FrLuSe₂ (#166), (10-10)-plane biaxial strain: +1.6% / hybrid DFT (HSE06) / calculated direct band gap: 2.525 eV
ordered Ge₀.₂₅Si₀.₇₅ (#51), +1% [100] uniaxial strain / CAM-B3LYP / calculated direct band gap: 3.722 eV
Cs2AuCl (Cmcm), -1.2% biaxial strain in the (001) plane / GLLB-SC / calculated direct band gap: 2.594 eV
Li2SrS2 (P-3m1) / hybrid DFT (HSE06) / calculated direct band gap: 4.867 eV
rutile TiO2 (P42/mnm) / hybrid DFT (HSE06) / calculated direct band gap: 3.398 eV [lab value: smallest direct gap = 3.2 eV (rutile)]
CsLi2P (R-3m) / hybrid DFT (HSE06) / calculated direct band gap: 1.259 eV
PbSn₂ZnS₄ (#8), (100)-plane biaxial strain: -1.5% / hybrid DFT (HSE06) / calculated direct band gap: 1.820 eV / strain energy per atom: 1.809 meV/atom / mean in-plane stress σ_∥ (positive = tensile): -0.758 GPa
Pb₂AlNbO₆ (#225) / TASK / calculated direct band gap: 3.695 eV
Al₅N₂P₃ (#160), at the lattice parameters of Ga₅N₂P₃ / N12-SX / calculated direct band gap: 0.993 eV
KY₂NbO₆ (#12), at the lattice parameters of KLa₂NbO₆ / r2SCAN+rVV10+SOC / calculated direct band gap: 4.120 eV
Sc₂S₃ (#12), -2.25% strain along the [010] axis, no transverse cell relaxation / hybrid DFT (HSE06) / calculated direct band gap: 2.213 eV [lab value: unstrained Sc2S3 (Fddd): band gap = 2.8 eV]
AlYO3 (R-3) / DD-PBE0 / calculated direct band gap: 7.319 eV
Ca₂PdO₄ (#65) / hybrid DFT (HSE06) / calculated direct band gap: 3.104 eV
CaBiS₃ (#12) / HISS+SOC / calculated direct band gap: 1.785 eV / reciprocal of the direction-averaged inverse hole effective mass: 0.290 m0
AuGaS₂ (#166) / LAK / calculated direct band gap: 2.012 eV
Ba₃SrNb₂O₉ (#164), +3% strain along the [11-20] axis, no transverse cell relaxation / rev-vdW-DF2 / calculated direct band gap: 2.956 eV
B₄P₂AsSb (#38), at 5 GPa / M11-L / calculated direct band gap: 0.911 eV
ordered MgS₀.₅Se₀.₅ (#115) / hybrid DFT (HSE06) / calculated direct band gap: 3.856 eV
ZrMnCoGe (F-43m), +1.5% biaxial strain in the (001) plane / hybrid DFT (HSE06) / calculated direct band gap: 1.472 eV / strain energy per atom: 7.385 meV/atom / mean in-plane stress σ_∥ (positive = tensile): 5.759 GPa
Al₃BP₃As (#25), (001)-plane biaxial strain: -0.5% / hybrid DFT (HSE06) / calculated direct band gap: 1.502 eV
Ga₅AlP₆ (#156) / DD-RSH-CAM / calculated direct band gap: 2.690 eV
BeZn₂Se₃ (#156), at the lattice parameters of BeZn₂S₃ / hybrid DFT (HSE06) / calculated direct band gap: 3.749 eV
Tl₃TaSe₄ (#217), at the lattice parameters of Tl₃TaS₄ / DFT (r2SCAN) / calculated direct band gap: 2.274 eV
Ge₃S₅Se (#8) / DFT (r2SCAN) / calculated direct band gap: 0.561 eV
RbK₂Cl₃ (#164) / evGW@r2SCAN / calculated direct band gap: 8.930 eV
In₂GaAlSb₄ (#25) / DFT-PBEsol (remark: doubtful: the gap is so narrow that the bands may be crossed or inverted) / calculated direct band gap: 0.026 eV
Rb₂PdSe₂ (#71), at the lattice parameters of Cs₂PdSe₂ / evGW0@r2SCAN / calculated direct band gap: 2.942 eV
K₂SnSe₃ (#2), (001)-plane biaxial strain: -0.5% / DFT (r2SCAN) / calculated direct band gap: 2.146 eV
Bi4S3SeTe2 (R3m) / r2SCAN+rVV10 / calculated direct band gap: 0.471 eV
zinc-blende CdTe, +2% [001] uniaxial strain / MS2 / calculated direct band gap: 0.977 eV [lab value: unstrained CdTe (F-43m): band gap = 1.51 eV (single crystal, 300 K, optical absorption)]
Ba2ScBiO6 (R-3) / SCAN0 (remark: doubtful) / calculated direct band gap: 4.892 eV
TlAsF₆ (#148), (11-20)-plane biaxial strain: +3% / BEEF-vdW / calculated direct band gap: 4.838 eV